Computed values

V6AlGa (Amm2) by GGA-PBEsol => volume 13.3 Å³ per atom
SnSc₂MgO₆ (R3) by LDA => volume 11.3 Å³ per atom
V3Mo4 (R-3) by r²SCAN => volume 14.5 Å³ per atom
low cristobalite (SiO₂) by LDA => volume 13.8 Å³ per atom [observed: volume = 14.27 Å³/atom (296 K, diffraction)]
CoTiGe (Pnma) by r²SCAN => volume 13.6 Å³ per atom
Nb5Ni (Cmmm), +2% uniaxial strain along [001] by GGA-PBEsol => volume 16.4 Å³ per atom [observed: unstrained Nb5Ni (Fd-3m): volume = 16.44 Å³/atom (diffraction)]
ordered YSc₀.₅Al₀.₅N₂ (I-4m2) by GGA-PBEsol => volume 12.3 Å³ per atom
Na₂BeGeO₄ (I-4) by r²SCAN => volume 11.1 Å³ per atom
Ni₅Fe (P4/mmm), (001) plane strained biaxially by +1% by PET-OMat-S (machine-learned potential) => volume 11.0 Å³ per atom
Hg₃Sn₃Se₂Te₄ (Cm) by r²SCAN => volume 28.8 Å³ per atom
ordered CaNbSn₀.₅Ge₀.₅ (Cmcm), under uniaxial strain of +1% in the [010] direction by SevenNet-l3i5 (machine-learned potential) => volume 23.7 Å³ per atom
Ti₃Se₄ (C2/m) by MACE-MPA-0 (machine-learned potential) => volume 19.9 Å³ per atom
Pt₂RhCo₅ (P3m1) by r²SCAN => volume 12.6 Å³ per atom
WCrMo (P-4m2) by r²SCAN => volume 14.8 Å³ per atom
Bi₃Cd₂MnS₆ (C2/m) by HSE06 (remark: not the ground state) => volume 24.6 Å³ per atom
InIr₂U₂ (P4/mbm) by MACE-MPA-0 (machine-learned potential) => volume 20.9 Å³ per atom
Sn₃Cu₇Au₂ (P3m1) by GGA-PBEsol => volume 15.9 Å³ per atom
SnHf₂S₅Se (P3m1) by rev-vdW-DF2 => volume 22.8 Å³ per atom
IrCuLa₂As₂O₂ (P-4m2), (001) plane strained biaxially by -4.5% by GGA-PBEsol => volume 17.2 Å³ per atom
Sc6NiPt3Cu6 (P-6), at 1.5 GPa by r²SCAN => volume 16.5 Å³ per atom
Al₆Si₅ (R-3c) by GGA-PBEsol => volume 19.0 Å³ per atom
NiCoSi₂ (Pmn2₁) by PET-OMAD-S (machine-learned potential) => volume 11.6 Å³ per atom
LaZrN2 (P4/mmm) by PET-OMat-S (machine-learned potential) => volume 15.2 Å³ per atom
Co₃Nb (I4/mmm), external pressure of 4.5 GPa by MACE-MPA-0 (machine-learned potential) => volume 12.2 Å³ per atom